crystal; space group; case; functional; remark; volume [Å³/atom]; expt.
MnCu₅As; P4/mmm, tetragonal; -; r²SCAN; -; 14; -
CaAgSb; P-6m2, hexagonal; -; vdW-DF3-opt2; -; 25; CaAgSb (Pnma): volume 24.75 Å³/atom (diffraction)
CuSO₄; C2/c, monoclinic; -; PBEsol; -; 13; CuSO4 (Pnma): volume 11.30 Å³/atom (diffraction)
ScAlPAs; I4₁md, tetragonal; -; PET-MAD-S 1.6 (machine-learned potential); -; 19; -
RbLiGeF6; P312; +3% biaxial strain in the (11-20) plane; r²SCAN; -; 16; -
MgCdGe₂O₄; Pmm2, orthorhombic; -; PBEsol; -; 15; -
Li₅PSe; P4/mmm, tetragonal; -; r²SCAN; -; 15; -
MgSnTe₂; P4/nmm, tetragonal; -; PBEsol; -; 29; -
Sc₂Co₉Ga; P4/mmm, tetragonal; -; LDA; doubtful; 11; -
MnCu₃Te₄; P-43m, cubic; -; r²SCAN; doubtful; 25; -
Mg3SnSSe3; Cm; -; PBEsol; -; 21; -
C20H16; P-1; -; rVV10; doubtful: the cell isn't fully relaxed; 9; volume 9.36 Å³/atom (143 K, diffraction)
Sr3Pd; P6322; -; PBEsol; -; 41; -
BaGa₂In₂O₇; R32, rhombohedral; -; SevenNet-l3i5 (machine-learned potential); -; 21; -
BaCuZn₂; Cmcm, orthorhombic; -; PET-OMat-S (machine-learned potential); -; 23; -
PbHg₃S₃Te; R3m, rhombohedral; -; MACE-MPA-0 (machine-learned potential); -; 31; -